Computed values

HfZrS6, sheet
functional: HSE06
theoretical E_gap: 1.94 eV

As₂Ga₆PSb₃ in P3m1, neutral antimony-on-phosphorus antisite defect, 48-atom supercell, referenced to the pure elements
functional: HSE06
remark: doubtful: it includes the strain energy of another functional's geometry
energy of formation: 0.30 eV

Hf₂Se₅Te₃Ti₂ in Pm, 2D form, 2 layers thick
functional: r²SCAN+D3(BJ)
electronic density of states near the Fermi level (within about 0.2 eV): 0.258 states/eV per atom

(010)-oriented AlCs₆Sb₃ surface in P2₁/m, 12.9 Å slab
functional: HSE12s
electron affinity: 1.70 eV

Mg14MnGa in P-6m2, neutral Mn-on-Mg antisite (next to 12 Mg), 48-atom cell, from the pure elements
functional: r²SCAN
energy of formation: 0.15 eV

CN₂O₂Y₂ in P3̄m1
functional: HSE06
theoretical widest gap in the density of states around E_F: 5.210 eV
theoretical HOMO-LUMO energy gap ΔE_HL: 5.210 eV

Cl₆K₂SbTl in R3
functional: LDA
theoretical widest gap in the density of states around E_F: 2.480 eV
theoretical HOMO-LUMO energy gap ΔE_HL: 2.480 eV

Y2Fe2CSi2 in C2/m
functional: HISS
electronic density of states near the Fermi level (within about 0.4 eV): 0.264 states/eV per atom

O₈SnTi₃ in Immm
functional: r²SCAN
electron effective mass m*: 0.93 m0

(112̄0)-oriented F₆KP surface in R3̄, 11.0 Å slab
functional: GAM
ionisation energy: 9.15 eV

BBr₂KO₃Zn₂ in R32, substitutional arsenic on the oxygen site, 1 in every 12 substituted
functional: DD-RSH-CAM
remark: doubtful
theoretical widest gap in the density of states around E_F: 3.856 eV
measured: undoped BBr2KO3Zn2 (R32): optical gap = 6.01 eV (UV absorption edge)

corundum-type In₂O₃ in R3̄c, substitutional phosphorus on the oxygen site, 1 in every 18 substituted
functional: EV93
theoretical HOMO-LUMO energy gap ΔE_HL: 0.216 eV

HfPtSe₆Zr in Cm, 2D form, 2 layers thick
functional: mBEEF
ionisation energy: 5.84 eV

AlC₂Zr₅ in P6̄m2, substitutional zinc on the aluminum site, 1 in every 4 substituted
functional: r²SCAN
cell parameter a: 3.306 Å
lattice parameter c: 15.29 Å
mean distance between the dopant and its 12 nearest neighbours: 3.175 Å
lattice volume change on a per-atom basis: -0.045 %

(101̄0)-oriented Al₂GaN₃ surface in P31m, 14.1 Å slab
functional: sX-LDA
ionisation energy: 6.59 eV

IrLa₄Ru in Cmmm
functional: r²SCAN
cell parameter a: 9.546 Å
unit-cell parameter b: 9.592 Å
lattice parameter c: 4.312 Å
D_calc: 7.140 g/cc
average nearest-neighbor distance: 2.862 Å
shortest interatomic distance: 2.852 Å